First-principles data

Ir₅Sc₃Si₂ (space group P4/mbm), (311) surface
functional: DFT-r2SCAN
E_vac − E_F: 4.34 eV

Ba₂Li₆Mg (space group C2/m), (311̄) surface
functional: r2SCAN+rVV10
specific surface energy: 0.47 J/m^2

BiGa(BO3)2 (space group C2)
functional: DFT-HSE06
formation energy from the elements: -2.06 eV atom⁻¹

cubic AgBiCl₆Cs₂
functional: DFT-HSE06
calculated energy gap: 2.75 eV
measured: band gap 2.77 eV (cubic double perovskite, powder, optical absorption)

MnFe4SiB2 (space group I4/mcm)
functional: DFT-r2SCAN
shear modulus: 128 GPa
Young's modulus: 317 GPa

Ba2PtCu (space group R3m)
functional: r2SCAN+rVV10
volume: 35.9 Å³ per atom

Ba₂BiErO₆ (space group C2/m), Sn at the Bi position (Sn(Bi))
functional: the study of a defect (r2SCAN, against HSE06's band edges)
ΔH_f of the defect at E_F = E_VBM + E_g/2 in its most favorable growth limit: 0.08 eV

ordered Hf₀.₅Ti₀.₅Ge₂ (space group Amm2)
functional: DFT-r2SCAN
compression modulus: 118 GPa

N₆Ta₃Y (space group P2₁/m)
functional: DFT (LDA)
theoretical density: 10.86 g/cm³
ΔE vs. competing phases: 55 meV/atom

IrSi64 (space group R-3m), interstitial Cl
functional: DFT-r2SCAN
remark: with the framework broken
E_b of one added Cl atom: -0.52 eV

Ag₄SnTe₅ (space group I4̄)
functional: r2SCAN+rVV10
theoretical density: 6.22 g/cm³
ΔE vs. competing phases: 73 meV/atom
cohesion energy: 2.91 eV atom⁻¹
density of states at the Fermi level: 0.53 per eV per atom

O₆Si₂Zr (space group C2/c), Na at an interstitial site (Naᵢ)
functional: r2SCAN, against HSE06's band edges
donor transition level below the conduction band minimum: 1.63 eV
deepest defect level measured from the nearest band edge: 1.63 eV